Simulation summary

[DFT-HSE06] tetragonal LiCuAl2S4 (space group I-4, #82): computed VBM–CBM gap = 3.69 eV
[DFT-r2SCAN] orthorhombic Ag2CuNi (space group Cmmm, #65), 1 + 1 superlattice (remark: doubtful: it includes the strain energy of another functional's geometry): E_form = 0.16 eV/atom
[r2SCAN-L] Ni6SnSb (space group P-6m2), 1 + 1 superlattice (remark: doubtful: it includes the strain energy of another functional's geometry): E_form = -0.12 eV/atom
[DFT-r2SCAN] HfZr2Pt3 (space group Immm): average volume per atom = 18.9 Å^3/atom
[HISS] Sc4Hf2TlIn (space group P4/mmm), 1 + 1 superlattice: computed VBM–CBM gap = 0.00 eV
[N12-SX] trigonal Sr2MnZnO2SeS (space group P3m1, #156), 1 + 1 superlattice: reflectance R at λ = 589 nm = 13.72 %, refractive index at a wavelength of 589 nm = 2.177, extinction coefficient κ (λ = 589 nm) = 0.000, refractive index at a wavelength of 193 nm = 2.533, extinction coefficient κ (λ = 193 nm) = 0.955
[DFT-HSE06] MnCoFe6Pd2Ni2 (space group Pm), 2 + 2 superlattice: D(E) averaged from about 0.4 eV below to about 0.4 eV above EF = 0.359 states/eV per atom, degree of spin polarisation around EF = -47.36 %, maximum atom-resolved spin moment = 3.740 μB
[DFT-r2SCAN] L21 Fe2TiGe (remark: doubtful): CBM effective mass = 1.42 m0
[PET-MAD-S 1.6 (machine-learned potential)] C49 HfGe2: average volume per atom = 17.8 Å^3/atom; vs experiment: volume 18.03 Å³/atom (diffraction)
[HSE06@PBE] cubic perovskite KCdF3: computed VBM–CBM gap = 4.98 eV
[DFT-r2SCAN] tetragonal Zr4CN2 (space group I-4m2, #119): theoretical density = 6.752 g cm⁻³, mean distance to the closest neighbouring atom = 2.266 Å, length of lattice vector a = 4.616 Å, cell parameter along the c axis = 9.349 Å, Zr–neighbour distance averaged over the 4 closest atoms = 2.304 Å
[DFT-HSE06] monoclinic MgHfZr (space group P2/m, #10), 1 + 1 superlattice: D(E) averaged from about 0.4 eV below to about 0.4 eV above EF = 0.452 states/eV per atom
[HSE06+D3(BJ)] CdI2-type HfTe2 (remark: doubtful: it includes the strain energy of another functional's geometry): E_form = -0.93 eV/atom
[HSE12s] Cs2RuI6 (space group Fm-3m): maximum atom-resolved spin moment = 1.767 μB
[DFT-PBEsol] orthorhombic Zr2Co2Pd (space group Immm, #71): average volume per atom = 15.5 Å^3/atom
[DFT-PBEsol] orthorhombic Yb2PdPtSb2 (space group Pmn21, #31), 2 + 2 superlattice: elastic Debye temperature θD = 217.7 K